| crystal | symmetry | system | functional | remark | result | expt. |
|---|---|---|---|---|---|---|
| GaAs | I4mm | - | GAM | - | resistivity–mean free path product in the basal plane 8.679 10⁻¹⁶ Ω m²; c-axis resistivity–mean free path product 63.86 10⁻¹⁶ Ω m² | - |
| RbK2P | Fm-3m | - | r2SCAN | - | CBM effective mass 0.19 m_0 | - |
| TaVCu6Zn4 | I4/mmm | at 5 gigapascals | PBEsol+DMFT | - | maximum dynamically screened moment of a d shell in the paramagnetic state 0.512 μ_B; largest instantaneous d-electron local moment 1.958 μ_B; quasiparticle mass enhancement 1.169 | - |
| Ba2AlAsO6 | Fm-3m | - | r2SCAN | - | formation enthalpy -2.53 eV/atom | - |
| Ni5InTe | P4/mmm | - | PBEsol | - | room-temperature resistivity 18.3 μΩ·cm | - |
| LuPdCuSn | F-43m | - | r2SCAN | - | atomic volume 17.9 A^3/atom | - |
| Hf2N2S | Immm | - | TPSS | doubtful: it includes the strain energy of another functional's geometry | formation enthalpy -1.76 eV/atom | - |
| Cs2BaPtO4 | I-4m2 | - | OFR2 | - | atomic volume 19.8 A^3/atom | - |
| MgVO3 | Cmcm | +0.8% biaxial strain in the (100) plane | HSE06 | - | max. atomic spin moment ms 0.787 μ_B; E(ε) − E(0) 1.544 meV per atom; average in-plane stress (tensile positive) 2.220 GPa | - |
| Rb3YBr6 | R-3 | - | LDA | - | lowest zone-center optical phonon frequency (negative if imaginary) 37.97 cm-1 | - |
| LiYPdGe | F-43m | - | HSE06 | - | theoretical band gap Eg 0.62 eV | - |
| Sc2InAl2N5 | R3m | - | LDA | doubtful: it includes the strain energy of another functional's geometry | formation enthalpy -1.51 eV/atom | - |
| Cs2TeS2 | Cmc21 | - | HISS | - | atomic volume 37.0 A^3/atom | - |
| RbNaZnS2 | C2/c | - | PBEsol+D3(BJ) | - | atomic volume 23.9 A^3/atom | - |
| ordered GaSe0.5S0.5 | P3m1 | - | r²SCANh | - | theoretical band gap Eg 2.25 eV | - |
| RbKO2 | C2/c | +1.5% uniaxial strain along [001] | B1WC | - | theoretical Eg^dir 3.674 eV | - |
| ordered YIn0.5Ga0.5 | Amm2 | - | r2SCAN | - | electron-phonon coupling constant λ 0.408; electronic MFP λe (T = 300 K) 3.943 nm | - |
| Fe2Ni | Fd-3m | - | HSE06 | - | theoretical band gap Eg 0.00 eV | - |
| YWN3 | P21/m | - | MS0 | - | theoretical Eg^dir 1.620 eV | - |
| Co4PtNi | P6/mmm | at 3 gigapascals | r²SCAN+rVV10 | - | D(E) averaged from about 0.2 eV below to about 0.2 eV above EF 0.727 states/eV per atom; spin polarization around the Fermi energy -64.45 %; max. atomic spin moment ms 2.084 μ_B | - |
| BeMgZn2S4 | P-42m | - | DD-r²SCANH | - | theoretical band gap Eg 4.87 eV | - |
| Cr3SnGe2 | P6/mmm | - | SevenNet-l3i5 (machine-learned potential) | - | compression modulus 143 GPa | - |
| AlB2N2P | I-4m2 | under uniaxial strain of +3% in the [001] direction | MS2 | - | theoretical Eg^dir 1.701 eV | - |
| In3PSb2 | P3m1 | - | rev-vdW-DF2 | - | theoretical band gap Eg 0.00 eV | - |
| RuLiZn2 | Fm-3m | - | r²SCAN+SOC | doubtful | Fermi velocity averaged over the Fermi surface 5.095 10⁵ m/s | - |
| KNaZn2Sb2 | P-3m1 | - | BLYP | doubtful: it includes the strain energy of another functional's geometry | formation enthalpy -0.45 eV/atom | - |
| wurtzite boron phosphide | P63mc | - | HISS | - | theoretical band gap Eg 1.97 eV | BP (F-43m): band gap = 2.0 eV (300 K) |
| RbMoSeO6 | P312 | +3% uniaxial strain along [11-20] | r2SCAN | - | atomic volume 15.9 A^3/atom | - |
| RbCsAg3AuP2 | Cm | - | optB86b-vdW | - | formation enthalpy -0.20 eV/atom | - |
| Ge5SSe2Te2 | R3m | ε_biax = +2% in the (0001) plane, all other strains zero | PET-OMat-S (machine-learned potential) | - | E(ε) − E(0) 6.063 meV per atom; average in-plane stress (tensile positive) 1.854 GPa | - |
| Mn2Fe2Ni | I4mm | - | PBEsol | doubtful | lowest zone-center optical phonon frequency (negative if imaginary) 121.8 cm-1 | - |
| 3R-molybdenum disulfide | - | at 2 gigapascals | HSE06+D3(BJ) | - | atomic volume 16.0 A^3/atom | MoS2 (R3m) at ambient pressure: volume = 17.73 Å³/atom (diffraction) |